DFT results

Q: What does PBEsol give for Nb3CrN4 (space group Imm2) (-1.5% biaxial strain in the (010) plane)?
A: The volume is 9.8 Å3/atom.

Task: estimate the PBEsol result for trigonal Zn4S3O (space group P3m1) (under biaxial strain of -1% in the (0001) plane).
Answer: volume 17.0 Å3/atom

Q: What does MACE-MPA-0 (machine-learned potential) give for trigonal HfSiC2 (space group P3m1)?
A: The volume is 13.3 Å3/atom.

Q: What does SevenNet-0 (machine-learned potential) give for rock-salt LiCl (space group Fm-3m)?
A: The volume is 16.9 Å3/atom.
In the lab, it shows a volume of 17.00 Å³/atom (diffraction).

Task: estimate the PET-OMAD-S+D3(BJ) (machine-learned potential) result for orthorhombic SbSeI (space group Pnma) (under biaxial strain of -2.4% in the (100) plane).
Answer: volume 27.3 Å3/atom
Measurements on unstrained SbSeI (Pnma) find a volume of 31.15 Å³/atom (diffraction).

Q: What does PET-OMat-S (machine-learned potential) give for 6R-CaGe2 (space group R-3m)?
A: The volume is 24.1 Å3/atom.

Q: What does PBEsol give for rhombohedral InScZnO4 (space group R3m) (uniaxial strain ε = -3% along [1-100])?
A: The volume is 12.5 Å3/atom.

Q: What does PBEsol give for rhombohedral CaCo2SnO6 (space group R32) (external pressure of 6 GPa)?
A: The volume is 9.5 Å3/atom.

Task: estimate the LDA result for trigonal Cd5ZnS3Se3 (space group P3m1) (under biaxial strain of -0.5% in the (0001) plane).
Answer: volume 24.3 Å3/atom

Q: What does MACE-MPA-0+D3(BJ) (machine-learned potential) give for monoclinic GaAlO3 (space group Cm)?
A: The volume is 10.1 Å3/atom.

Q: What does SevenNet-l3i5+D3(BJ) (machine-learned potential) give for monoclinic PbZn3Se2Te2 (space group Cm) (under biaxial strain of +2.4% in the (010) plane)?
A: The volume is 28.7 Å3/atom.

Q: What does PBE give for InGaSTe (space group Pm) (+2.4% biaxial strain in the (001) plane)?
A: The volume is 31.9 Å3/atom.

Q: What does GFN1-xTB (tight binding) give for trigonal ordered MoS0.25Se1.75 (space group P3m1) (under biaxial strain of +0.8% in the (0001) plane) (remark: doubtful: it relaxed to a cell whose proportions differ from the given one's by over 8%)?
A: The volume is 20.2 Å3/atom.

Q: What does MACE-MPA-0+D3(BJ) (machine-learned potential) give for trigonal In2CrO6 (space group P-31m)?
A: The volume is 11.9 Å3/atom.

Q: What does MACE-MPA-0 (machine-learned potential) give for Cu2MgHfO4 (space group P-3m1)?
A: The volume is 13.2 Å3/atom.

Task: estimate the BLYP result for L12 SnPd3 (space group Pm-3m).
Answer: volume 17.8 Å3/atom
As measured, it has a volume of 15.61 Å³/atom (diffraction).

Task: estimate the SevenNet-0 (machine-learned potential) result for GaAlN2 (space group P3m1) (P3m1 order with 50% unlike pairs).
Answer: volume 11.2 Å3/atom

Q: What does PET-OMat-S (machine-learned potential) give for monoclinic Li2Mn3VO8 (space group C2/m)?
A: The volume is 10.7 Å3/atom.

Q: What does PBEsol give for rhombohedral Pt4Pb7Sb (space group R3)?
A: The volume is 24.9 Å3/atom.

Task: estimate the PET-MAD-S 1.6 (machine-learned potential) result for Pd2AuAg (space group Fm-3m).
Answer: volume 16.4 Å3/atom

Task: estimate the MACE-MPA-0 (machine-learned potential) result for tetragonal CaIn2Si2 (space group P4mm) (under biaxial strain of +3% in the (001) plane).
Answer: volume 28.8 Å3/atom

Q: What does PBE+U give for MgSb2VO6 (space group R3)?
A: The volume is 13.3 Å3/atom.

Q: What does PBEsol give for rhombohedral LaNaO2 (space group R-3m) (external pressure of 10 GPa)?
A: The volume is 17.8 Å3/atom.

Q: What does MACE-MPA-0 (machine-learned potential) give for tetragonal BaMgHfZrO6 (space group I-4)?
A: The volume is 13.6 Å3/atom.

Task: estimate the PBE result for CuAu-type NaBi.
Answer: volume 29.1 Å3/atom

Q: What does r2SCAN give for triclinic YLuAl6O12 (space group P1)?
A: The volume is 10.9 Å3/atom.

Task: estimate the PBE+D3(BJ) result for cubic Sb (space group Pm-3m) (R-3m before relaxation).
Answer: volume 28.7 Å3/atom
Experiment gives it a volume of 31.55 Å³/atom (diffraction).

Task: estimate the non-SCC DFTB (tight binding) result for α-quartz SiO2 (space group P3221) (under biaxial strain of -0.5% in the (0001) plane).
Answer: volume 12.2 Å3/atom
Experimentally, unstrained SiO2 (P3121) has a volume of 12.56 Å³/atom (diffraction).

Task: estimate the MACE-MPA-0 (machine-learned potential) result for rhombohedral CuGaO2 (space group R3m) (uniaxial strain ε = +2.25% along [11-20]).
Answer: volume 12.6 Å3/atom
As measured, unstrained CuGaO2 (R-3m) has a volume of 11.32 Å³/atom (diffraction).

Task: estimate the PET-MAD-S 1.6+D3(BJ) (machine-learned potential) result for orthorhombic Y3Sc5N8 (space group Cmm2).
Answer: volume 12.4 Å3/atom

Q: What does PBEsol give for monoclinic In6PAs5 (space group Cm) (under biaxial strain of -4.5% in the (100) plane)?
A: The volume is 26.5 Å3/atom.

Q: What does PET-MAD-S 1.6 (machine-learned potential) give for B20 CoSi?
A: The volume is 10.5 Å3/atom.